Calculated properties

trigonal NiSe2 (P-3m1), under biaxial strain of +1.2% in the (0001) plane | vdW-DF-cx | volume 18 Å³ per atom [experiment: unstrained NiSe2 (Pa-3): volume = 17.65 Å³/atom (diffraction)]
tetragonal Y2S (P4/nmm) | MACE-MPA-0 (machine-learned potential) | energy of formation -1.3 eV per atom
Y3Ru2Pt (P4/mmm), on the lattice of Y3Ru2Ni | PBEsol (remark: doubtful) | Drude plasma energy (in the basal plane) 4.309 eV
hexagonal InNi2Zn (P63/mmc) | r2SCAN | resistivity from phonons at 300 K (in the basal plane) 7.329 μΩ cm | resistivity from phonons at 300 K (along c) 12.43 μΩ cm | electron-phonon coupling constant λ 0.246 | electrons' mean free path at 300 K 11.79 nm
rhombohedral Ra4SbP3H4 (R3m) | PBEsol (remark: without LO-TO splitting) | top optical phonon 2106 cm⁻¹
orthorhombic CuFrS (Cmcm) | r²SCAN+rVV10 | volume 34 Å³ per atom
tetragonal ordered In0.25Ga0.5Al0.25Sb (P-42m) | PBEsol | volume 30 Å³ per atom
tetragonal GaAgPd2 (I4/mmm) | PET-OMat-S (machine-learned potential) | shear modulus (Hill average) 19.77 GPa | Young's modulus (Hill average) 56.54 GPa | elastic constant C11 142.7 GPa | elastic constant C12 138.7 GPa | elastic constant C13 121.9 GPa | elastic constant C33 159.0 GPa
trigonal Cs3F2Cl (P-3m1) | SevenNet-0+D3(BJ) (machine-learned potential) | lowest optical phonon at the zone centre (negative if imaginary) 38.29 cm⁻¹
PRhF6 (R-3) | N12 | computed band gap 1.0 eV
orthorhombic ordered Hf3Sc0.5In0.5N (Amm2) | r2SCAN | density of states within about 0.4 eV of the Fermi level 0.564 states/eV per atom | highest zone-centre vibration of the computed cell 571.8 cm⁻¹ | energy of mixing from Hf3InN and Hf3ScN in the Cmcm structure 24.82 meV/atom
MgAg2SiSe4 (I-42m), +1.5% uniaxial strain along [001] | PBEsol | computed smallest direct gap 0.707 eV
NaLuPo2 (R-3m) | DD-r²SCANH | computed band gap 2.0 eV
hexagonal Zr2HfN3 (P-6m2) | r2SCAN | density of states within about 0.4 eV of the Fermi level 0.251 states/eV per atom
trigonal Co2BaF6 (P-31m) | r2SCAN | volume 16 Å³ per atom
tetragonal ZnNa2O2 (I4/mmm) | r2SCAN | mean electron mass 0.53 electron masses